DFT results

Calculations on Pt₂Al₃ in P3̄m1 with r²SCAN yield a lowest optical phonon at the zone centre (negative if imaginary) of 113.2 cm⁻¹.
Calculations on SO₂ (sulfur dioxide) in I4₁/amd with DFT-LDA yield a volume of 10.5 Å³/atom. As measured, SO2 (Aea2) has a volume of 18.45 Å³/atom (143 K, diffraction).
With rev-vdW-DF2, we obtain for Si (silicon) in Cmcm an energy relative to the Pm-3m structure of 0.33 meV/atom.
With r²SCAN, we obtain for CuInSn in F4̄3m (under uniaxial strain of +1% in the [100] direction) a density of states within about 0.2 eV of the Fermi level of 0.340 states/eV per atom and a mean Fermi velocity of 11.83 10⁵ m/s.
Calculations on Pd3Zn2In in P4/mmm with GGA-PBEsol yield a lowest optical phonon at the zone centre (negative if imaginary) of 79.28 cm⁻¹.
Calculations on Ir₂RhTe₈ in P1̄ with HSE yield a computed band gap of 0.00 eV.
Calculations on C₄H₆O₂Se₂ in P1̄ (in the unit cell of C₄H₆O₂S₂) with r2SCAN0 yield a computed smallest direct gap of 3.728 eV.
With GGA-PBEsol, we obtain for β-iron monoboride a density of states within about 0.4 eV of the Fermi level of 0.801 states/eV per atom, a spin polarisation near the Fermi level of -65.80 % and a largest spin moment on one atom of 1.183 μB. In the lab, it shows an ordered moment of 1.1 μB (for Fe, 4 K, magnetisation).
Calculations on CO₂ (carbon dioxide) in Pnma (pressure: 2 GPa) with HSE06+D3 yield a volume of 12.9 Å³/atom. In experiments on CO2 (Pa-3) at ambient pressure, the volume is 14.82 Å³/atom (150 K, diffraction).
Calculations on CrMg₆ in Fm3̄m with PBEsol+DMFT (remark: not the ground state) yield a largest lasting moment of a d shell in the paramagnet of 3.815 μB and a largest instantaneous moment of a d shell of 3.935 μB.
With HSE, we obtain for Cu₃NiTe₄ in P4̄3m (in the unit cell of Cu₃ZnTe₄) a density of states within about 0.2 eV of the Fermi level of 0.477 states/eV per atom.
Calculations on CdZnSSe in P6₃mc with PET-OMat-S (machine-learned potential) yield a volume of 24.9 Å³/atom.